Simulation summary

HSE06 hybrid DFT predicts that La3Ni2C6 (lanthanum nickel carbide) (I4/mmm) has a volume of 15.0 Å³ per atom.
GGA-PBEsol predicts that BaEr2CuO5 (barium erbium copper oxide) (Immm) has a volume of 13.3 Å³ per atom. Measurements on BaEr2CuO5 (Pnma) find a volume of 13.53 Å³/atom (diffraction).
r2SCAN meta-GGA predicts that Ta3Zr2Fe2 (C2/m) has a volume of 17.4 Å³ per atom.
GGA-PBEsol gives Pb2Hf2ZrO8 (lead hafnium zirconium oxide) (C2/m) a volume of 15.5 Å³ per atom.
r2SCAN+rVV10 predicts that Mg4SSe3 (Pmm2) has a volume of 25.1 Å³ per atom.
GGA-PBEsol predicts that BaPb5ZrO8 (barium lead zirconium oxide) (Immm) has a volume of 18.1 Å³ per atom.
GGA-PBEsol predicts that CrCs2ClBr5 (I4mm) (collinear AFM, moments changing sign from one (101) plane to the next) has a volume of 31.6 Å³ per atom.
CHGNet 0.3.0 (machine-learned potential) gives Ag5Pd3Al (Imm2) (-1.2% biaxial strain in the (010) plane) a volume of 16.6 Å³ per atom.